First-principles data

| formula | symmetry | system | method | remark | result | lab value |
|---|---|---|---|---|---|---|
| EuNiPdAl9 | P-6m2 | - | PBEsol | - | density of states within about 0.4 eV of the Fermi energy 0.557 states/eV per atom; spin polarization near the Fermi level 37.61 %; largest atomic spin magnetic moment 6.601 Bohr magnetons | - |
| WVO5 | Pmn2_1 | spin-unpolarized | PBE | - | density of states within about 0.4 eV of the Fermi energy 0.353 states/eV per atom; energy difference E − EFM (reference initialized as FM) 151.8 meV per V atom | - |
| Pt3Ti2Se10 | P-3m1 | -1.5% (11-20) biaxial strain | LDA | doubtful | density of states within about 0.4 eV of the Fermi energy 0.318 states/eV per atom | - |
| PtCo10Fe3 | P3m1 | - | r2SCAN | - | density of states within about 0.4 eV of the Fermi energy 0.854 states/eV per atom; spin polarization near the Fermi level -69.56 %; largest atomic spin magnetic moment 2.795 Bohr magnetons | - |
| Ni5Pt4Fe2Mn | Pmm2 | - | LDA | - | density of states within about 0.4 eV of the Fermi energy 1.018 states/eV per atom; spin polarization near the Fermi level -23.05 %; largest atomic spin magnetic moment 3.108 Bohr magnetons | - |
| Ga5BN4P2 | P3m1 | lattice fixed to that of Ga5BN4As2 | optB88-vdW | - | density of states within about 0.4 eV of the Fermi energy 0.054 states/eV per atom | - |
| Pb2Ag5O6 | P-31m | - | r2SCAN | - | density of states within about 0.4 eV of the Fermi energy 0.097 states/eV per atom | - |
| Pt6ZrSi6 | P6/mmm | at 10 GPa | PBE | doubtful | density of states within about 0.4 eV of the Fermi energy 0.451 states/eV per atom | - |
| Al3TaLaCa3O12 | Amm2 | - | r2SCAN | - | density of states within about 0.4 eV of the Fermi energy 0.240 states/eV per atom | - |
| Sc3P2 | P4/m | -1.5% biaxial strain in the (001) plane | PBEsol | - | density of states within about 0.4 eV of the Fermi energy 0.833 states/eV per atom | - |
| Co4B3 | C2/c | at 2.5 GPa | r2SCAN | - | density of states within about 0.4 eV of the Fermi energy 0.757 states/eV per atom; spin polarization near the Fermi level -52.92 %; largest atomic spin magnetic moment 1.050 Bohr magnetons | - |
| NiPt | R-3m | spins ferromagnetic | SCAN | - | density of states within about 0.4 eV of the Fermi energy 0.964 states/eV per atom; spin polarization near the Fermi level -53.95 %; largest atomic spin magnetic moment 0.918 Bohr magnetons | Ni0.5Pt0.5 (alloy, Fm-3m): ordered moment = 0.28 μB (for Ni, magnetic diffuse neutron scattering) |
| HgCuMgO3 | Pmm2 | at 12 GPa | PBEsol | - | density of states within about 0.4 eV of the Fermi energy 0.420 states/eV per atom | - |
| CoCsCl3 | R-3m | lattice fixed to that of CsMnCl3 | PBEsol | doubtful | density of states within about 0.4 eV of the Fermi energy 0.618 states/eV per atom; spin polarization near the Fermi level -89.33 % | - |
| VTa2NbO8 | Pmmm | - | LDA | - | density of states within about 0.4 eV of the Fermi energy 0.511 states/eV per atom; spin polarization near the Fermi level 37.42 %; largest atomic spin magnetic moment 1.733 Bohr magnetons | - |
| CuO | Cmcm | at 1 GPa | PBE | - | density of states within about 0.4 eV of the Fermi energy 0.970 states/eV per atom; enthalpy relative to the P63/mmc phase -20.10 meV per atom | - |